Computed values

| compound | symmetry | method | remark | result | lab value |
|---|---|---|---|---|---|
| cubic NZr | - | PBEsol | - | bulk elastic modulus 270 GPa | bulk modulus = 248 GPa |
| cubic NiPdSi | F-43m | PBEsol | - | mean density of states in a window of roughly ±0.2 eV centred on EF 0.636 states/eV per atom; average band velocity magnitude at EF 4.860 10⁵ m/s | - |
| rock-salt LaAs | Fm-3m | PBEsol | doubtful | mean density of states in a window of roughly ±0.2 eV centred on EF 0.114 states/eV per atom | - |
| rhombohedral Ga2InO6Sc | R3 | mBJ | - | theoretical band gap 4.8 eV | - |